{"formula": "selenium", "sg": "P3121, #152", "xc": "DFT (LDA)", "calculated lowest direct bandgap [eV]": 0.426, "experimental value": "smallest direct gap = 1.95 eV (at an unstated temperature)"}
{"formula": "SrAs2O6", "sg": "P-31m, #162", "case": "pressurized to 8 GPa", "xc": "PBE0@PBE", "calculated lowest direct bandgap [eV]": 7.067}